[PBE0] orthorhombic GaAsO4 (gallium arsenate) [C2221]: mean atomic volume = 15.8 Å^3/atom; vs lab value: GaAsO4 (P3121): volume 13.61 Å³/atom (173 K, diffraction)
[rev-vdW-DF2] tetragonal Ca3Zn2Ga [P4/mmm]: mean atomic volume = 24.0 Å^3/atom
[PET-OMAD-S (machine-learned potential)] orthorhombic MgRhZn [Amm2], biaxially strained by +2% in the (100) plane: mean atomic volume = 14.8 Å^3/atom
[DFT-PBEsol] HgZn3S4 [P-4m2]: mean atomic volume = 20.7 Å^3/atom
[rev-vdW-DF2] hexagonal La2Pd2SiAs [P-6m2]: mean atomic volume = 22.7 Å^3/atom
[PET-OMat-S (machine-learned potential)] Ba2CoSbO6 [Fm-3m] (remark: not the ground state): mean atomic volume = 13.7 Å^3/atom
[optB86b-vdW] monoclinic ordered GaP0.5Sb0.5 [C2/m]: mean atomic volume = 20.3 Å^3/atom
[DFT-PBEsol] tetragonal Sc3CoIn2 [P4/mmm], biaxially strained by +2.4% in the (110) plane: mean atomic volume = 19.8 Å^3/atom
[AM05] wurtzite aluminum phosphide, biaxially strained by -0.8% in the (0001) plane: mean atomic volume = 20.2 Å^3/atom
[SevenNet-0+D3(BJ) (machine-learned potential)] trigonal CsInRuH6 [P312]: mean atomic volume = 14.3 Å^3/atom
[r2SCAN+SOC] orthorhombic Rb2AgF3 [Immm]: mean atomic volume = 19.4 Å^3/atom
[MS2] hexagonal V (vanadium) [P6/mmm]: mean atomic volume = 13.6 Å^3/atom; vs lab value: V (Im-3m): volume 13.89 Å³/atom (diffraction)
[rigid-ion Morse (force field)] tetragonal Zn2SiO4 (zinc silicate) [I-42m], -0.5% uniaxial deformation along [001]: mean atomic volume = 12.3 Å^3/atom; vs lab value: unstrained Zn2SiO4 (R-3): volume 12.52 Å³/atom (diffraction)
[SevenNet-0 (machine-learned potential)] YTi2N3 [I4/mmm], at 1.5 GPa: mean atomic volume = 11.3 Å^3/atom
[r2SCAN+D3(BJ)-ATM] tetragonal Cs2KMoBrF5 [I4mm], biaxially strained by +1.5% in the (001) plane: mean atomic volume = 23.7 Å^3/atom
[r2SCAN+SOC] tetragonal HfFeNiSi2 [I-4m2], -0.8% uniaxial deformation along [001]: mean atomic volume = 13.2 Å^3/atom
[DFT-PBEsol] tetragonal NbPd6Ga [P4/mmm]: mean atomic volume = 14.7 Å^3/atom
[N12] Ta2SiB [P63/mmc]: mean atomic volume = 14.0 Å^3/atom
[DFT-PBEsol] tetragonal K2Ti2F4BrCl3 [I4mm]: mean atomic volume = 21.1 Å^3/atom
[PET-OMat-S (machine-learned potential)] Hf2Ti2CN [Pm]: mean atomic volume = 14.4 Å^3/atom
[DFT-PBEsol] monoclinic Mg3ZnGe2O8 [Cm]: mean atomic volume = 9.5 Å^3/atom
[DFT-PBEsol] monoclinic ordered Ta5Mo0.5W0.5 [C2/m]: mean atomic volume = 17.2 Å^3/atom
[DFT (LDA)] tetragonal YPtAuAg [I-4m2], +0.5% uniaxial deformation along [001]: mean atomic volume = 17.7 Å^3/atom
[DFT (LDA)] Ga3AlNAs3 [Cm]: mean atomic volume = 18.9 Å^3/atom
[vdW-DF3-opt1] tetragonal TiRh2Cu [P4/mmm]: mean atomic volume = 13.3 Å^3/atom
[vdW-DF3-opt2] orthorhombic TaNbNi [Ima2]: mean atomic volume = 15.4 Å^3/atom
[DFT-r2SCAN] Ga2CO [R-3m]: mean atomic volume = 11.0 Å^3/atom
[DFT (LDA)] tetragonal KCsO [P4/nmm]: mean atomic volume = 24.7 Å^3/atom
[HSE06+D3(BJ)] ZrPtS3Se [Cm]: mean atomic volume = 20.1 Å^3/atom
[HISS] tetragonal MgBeSi2As4 [I-4]: mean atomic volume = 20.9 Å^3/atom
[r2SCAN+D3(BJ)] trigonal HfPtS4 [P-3m1], biaxially strained by +2% in the (0001) plane: mean atomic volume = 21.0 Å^3/atom
[DFT-PBEsol] hexagonal La2Pd2SnAs [P-6m2], at a pressure of 2 GPa: mean atomic volume = 22.8 Å^3/atom